Computed values

YScS$_{3}$ (space group Pnma, #62) by DFT-HSE06 => mean atomic volume 21 Å3/atom
low-temperature phase MnBi (space group P63/mmc) by r²SCAN+rVV10 => mean atomic volume 24 Å3/atom; vs experiment: volume 24.50 Å³/atom (diffraction)
BaZnAsH (space group P4/nmm, #129) by DFT-r2SCAN => mean atomic volume 21 Å3/atom
Gd$_{2}$WO$_{6}$ (space group P2$_{1}$2$_{1}$2$_{1}$, #19) by r²SCAN+U => mean atomic volume 14 Å3/atom
HfGeTe (space group P4/nmm) by DFT-r2SCAN => mean atomic volume 24 Å3/atom; vs experiment: volume 21.22 Å³/atom (diffraction)
Ag$_{6}$Mo$_{2}$O$_{7}$ClF$_{3}$ (space group P3m1, #156) by DFT-r2SCAN => mean atomic volume 15 Å3/atom; vs experiment: volume 14.97 Å³/atom (diffraction)
CsU$_{2}$O$_{6}$Cl (space group Cmmm, #65) by DFT-r2SCAN => mean atomic volume 22 Å3/atom
Cs$_{2}$TlSrBr$_{5}$ (space group Pmc2$_{1}$, #26) by DFT-r2SCAN => mean atomic volume 42 Å3/atom
Li4CuCl5 (space group C2/m) by DFT-r2SCAN => mean atomic volume 18 Å3/atom
Mg$_{15}$Ni$_{2}$ (space group I4/mmm, #139) by DFT-r2SCAN => mean atomic volume 21 Å3/atom
RbPaF$_{6}$ (space group P-31c, #163) by DFT-r2SCAN => mean atomic volume 22 Å3/atom; vs experiment: RbPaF6 (Cmme): volume 17.73 Å³/atom (diffraction)
Cs$_{2}$BeVF$_{6}$ (space group Pmc2$_{1}$, #26) by r²SCAN+U => mean atomic volume 19 Å3/atom
Tl$_{5}$Nb$_{2}$S$_{4}$Cl$_{9}$ (space group Immm, #71) by r²SCAN+rVV10 => mean atomic volume 26 Å3/atom
SrMgSbF (space group P4/nmm, #129) by DFT-r2SCAN => mean atomic volume 24 Å3/atom
nickel metaborate (NiB$_{2}$O$_{4}$) (space group C2/c, #15) by DFT-PBE => mean atomic volume 8 Å3/atom
thulium silver telluride TmAgTe2 (space group No. 164) by r²SCAN+rVV10 => mean atomic volume 28 Å3/atom
LaIr (space group Fm-3m, #225) by DFT-PBE => mean atomic volume 26 Å3/atom
UNi$_{2}$H$_{6}$ (space group P6/mmm, #191) by DFT-r2SCAN => mean atomic volume 8 Å3/atom
NiRhAs (space group P4/nmm, #129) by r²SCAN+rVV10 => mean atomic volume 13 Å3/atom; vs experiment: volume 12.93 Å³/atom (diffraction)
NaCl-type terbium monosulfide by DFT-PBE => mean atomic volume 21 Å3/atom; vs experiment: volume 20.98 Å³/atom (diffraction)
NbTeCl (space group Pnma, #62) by HSEsol => mean atomic volume 25 Å3/atom
CsAu$_{3}$S$_{2}$ (space group P6$_{3}$/mmc, #194) by DFT-r2SCAN => mean atomic volume 35 Å3/atom; vs experiment: CsAu3S2 (P-3m1): volume 28.11 Å³/atom (diffraction)
Cs$_{2}$NaAuBr$_{6}$ (space group I4/mmm, #139) by HSEsol => mean atomic volume 35 Å3/atom
alpha-tin monosulfide (space group Pnma, #62) by rev-vdW-DF2 => mean atomic volume 25 Å3/atom; vs experiment: volume 24.54 Å³/atom (diffraction)
SiPS (space group Cmm2, #35) by r²SCAN+rVV10 => mean atomic volume 22 Å3/atom
MgCu2-type ScAl$_{2}$ by DFT-PBE => mean atomic volume 18 Å3/atom
LaAs2 (space group P21/c) by DFT-r2SCAN => mean atomic volume 25 Å3/atom; vs experiment: LaAs2 (Cc): volume 24.90 Å³/atom (295 K, diffraction)
iron carbonate (FeCO$_{3}$) (space group C2/c, #15) by r²SCAN+U+rVV10 => mean atomic volume 10 Å3/atom; vs experiment: FeCO3 (R-3c): volume 9.75 Å³/atom (diffraction)
NaSbTe$_{2}$ (space group R-3m, #166) by r²SCAN+D3 => mean atomic volume 31 Å3/atom
PH$_{3}$S (space group P-1, #2) by r²SCAN+rVV10 => mean atomic volume 14 Å3/atom
UAsN (space group P4/nmm) by DFT-r2SCAN => mean atomic volume 16 Å3/atom
ScCuGe (space group P-62m, #189) by DFT-PBE => mean atomic volume 16 Å3/atom